Simulation summary

wurtzite aluminum arsenide | r2SCAN+rVV10 (remark: without LO-TO splitting) | highest phonon wavenumber at q = 0 (without LO–TO splitting): 366 cm^-1; vs observed: AlAs (zinc blende, F-43m): highest zone-centre phonon 363 cm⁻¹ (Raman)
B3 zinc oxide | PET-OMat-S (machine-learned potential) (remark: without LO-TO splitting) | highest phonon wavenumber at q = 0 (without LO–TO splitting): 362 cm^-1; vs observed: ZnO (P63mc): highest zone-centre phonon 552 cm⁻¹ (the silent B1 mode, at 10 K, by inelastic neutron scattering, on a single crystal)
TiTaAl6 [C2/m] | PET-OMat-S (machine-learned potential) (remark: without LO-TO splitting) | highest phonon wavenumber at q = 0 (without LO–TO splitting): 342 cm^-1
scandium gallium aluminum oxide Sc₂GaAlO₆ [No. 146] | MACE-MPA-0 (machine-learned potential) (remark: without LO-TO splitting) | highest phonon wavenumber at q = 0 (without LO–TO splitting): 652 cm^-1
Zn₂SeTe [No. 156] | PBEsol (remark: without LO-TO splitting) | highest phonon wavenumber at q = 0 (without LO–TO splitting): 211 cm^-1
tantalum zirconium nitride TaZrN₂ [No. 187] | PET-OMat-S (machine-learned potential) (remark: without LO-TO splitting) | highest phonon wavenumber at q = 0 (without LO–TO splitting): 551 cm^-1
Zn5HgS3Te3 [P3m1] | PET-MAD-S 1.6 (machine-learned potential) (remark: without LO-TO splitting) | highest phonon wavenumber at q = 0 (without LO–TO splitting): 321 cm^-1
cubic BaZrO3 [Pm-3m] | PET-MAD-S 1.6 (machine-learned potential) (remark: without LO-TO splitting) | highest phonon wavenumber at q = 0 (without LO–TO splitting): 485 cm^-1; vs observed: highest zone-centre phonon 516 cm⁻¹ (cubic perovskite, single crystal, infrared reflectivity with Kramers-Kronig analysis)
strontium magnesium iron hydride SrMgFeH₆ [No. 216] | PBEsol (remark: without LO-TO splitting) | highest phonon wavenumber at q = 0 (without LO–TO splitting): 1752 cm^-1
ScLuBiAlO₆ [No. 146] | SevenNet-l3i5 (machine-learned potential) (remark: without LO-TO splitting) | highest phonon wavenumber at q = 0 (without LO–TO splitting): 653 cm^-1
silver copper iodide AgCuI₂ [No. 156] | PBEsol (remark: without LO-TO splitting) | highest phonon wavenumber at q = 0 (without LO–TO splitting): 145 cm^-1
HfSi₃O₈ [No. 65] | RPBE (remark: without LO-TO splitting) | highest phonon wavenumber at q = 0 (without LO–TO splitting): 880 cm^-1